Computed values

When As replacing Te (AsTe) in Ag$_2$ZnGeTe$_4$ in I-4 (sublattice concentration 1/16) is calculated with HSE06, the calculated widest gap near the Fermi level is 0.737 eV and the calculated gap between filled and empty levels is 0.000 eV.
Experimentally, undoped GeBi2Te4 (R-3m) has an optical gap of 0.23 eV (298 K). We ran r2SCAN-L on K substituting for Bi in GeBi2Te4 in R-3m (1 in 8) and found that its calculated widest gap near the Fermi level is 0.904 eV and its calculated gap between filled and empty levels is 0.000 eV.
When P substituting for C in NaCN4H3O in Pmma (1 in 4) is calculated with HSE06+D3, the calculated widest gap near the Fermi level is 2.017 eV, the calculated gap between filled and empty levels is 2.017 eV, the net spin moment of the cell is 1 μB and the largest spin moment on one atom is 0.221 μB.
We ran HSE06 on InCuHfSe$_3$ in Cmcm and found that its calculated widest gap near the Fermi level is 1.220 eV and its calculated gap between filled and empty levels is 1.220 eV.
When W$_2$S$_3$Se in Imm2 is calculated with AM05, the calculated widest gap near the Fermi level is 0.969 eV and the calculated gap between filled and empty levels is 0.969 eV.
We ran HSE12 on a neutral Pd-on-Te antisite (PdTe) in a sheet of PtPd$_2$Te$_3$Se$_3$ (simulation box of 36 atoms) (remark: doubtful: the step to a band edge, which was taken from another method's bands, may not hold here) and found that its calculated widest gap near the Fermi level is 1.218 eV and its calculated gap between filled and empty levels is 1.218 eV.
When Si substituting for In (site 5 of 5) in In7GaS8 in Pm (14.3% Si) is calculated with r²SCAN, the calculated widest gap near the Fermi level is 0.801 eV and the calculated gap between filled and empty levels is 0.000 eV.
When Ga replacing Si (GaSi) in Cu$_2$FeSiSe$_4$ in Fmm2 (sublattice concentration 1/4) is calculated with HSE06, the calculated widest gap near the Fermi level is 0.597 eV, the calculated gap between filled and empty levels is 0.597 eV, the net spin moment of the cell is 1 μB and the largest spin moment on one atom is 3.741 μB.
We ran HSE06 on Na$_3$LiI$_4$ in Cmmm and found that its calculated widest gap near the Fermi level is 4.739 eV and its calculated gap between filled and empty levels is 4.739 eV.
We ran LDA on 2H-molybdenum(IV) sulfide and found that its calculated widest gap near the Fermi level is 0.665 eV and its calculated gap between filled and empty levels is 0.665 eV.
Experiment gives FeSO4F (C2/c) an ordered moment of 4.32 μB (for Fe, 2 K, neutron powder diffraction). We ran HSE06 on tavorite-type FeSO$_4$F in C2/c (remark: not the ground state) and found that its calculated widest gap near the Fermi level is 3.339 eV, its calculated gap between filled and empty levels is 3.339 eV and its largest spin moment on one atom is 4.256 μB.
When a neutral Sb-on-Al antisite in In3AlAs2Sb2 in Amm2 (32-atom cell) is calculated with HSE12s+SOC, the calculated widest gap near the Fermi level is 0.389 eV and the calculated gap between filled and empty levels is 0.389 eV.
When undoped BiSbSe2Te (tetradymite solid solution, R-3m) is measured, the band gap is 0.3 eV (77 K, scanning tunneling spectroscopy). We ran r2SCAN+D3(BJ) on Ti substituting for Sb in BiSbSe2Te in R3m (14.3% Ti) and found that its calculated widest gap near the Fermi level is 0.676 eV and its calculated gap between filled and empty levels is 0.000 eV.
When Mg$_5$SbZn$_3$S$_9$ in P1 (pair arrangement: intermediate) is calculated with HSE06, the calculated widest gap near the Fermi level is 1.316 eV and the calculated gap between filled and empty levels is 1.316 eV.
Experimentally, undoped ZnSnP2 (I-42d) has a band gap of 1.45 eV (298 K). When N replacing P (NP) in chalcopyrite zinc tin phosphide in I-42d (sublattice concentration 1/16) is calculated with B3LYP, the calculated widest gap near the Fermi level is 1.473 eV and the calculated gap between filled and empty levels is 1.473 eV.
When As replacing P (AsP) in KPO$_2$H$_2$ in C2/c (sublattice concentration 1/4) is calculated with r²SCAN, the calculated widest gap near the Fermi level is 5.589 eV and the calculated gap between filled and empty levels is 5.589 eV.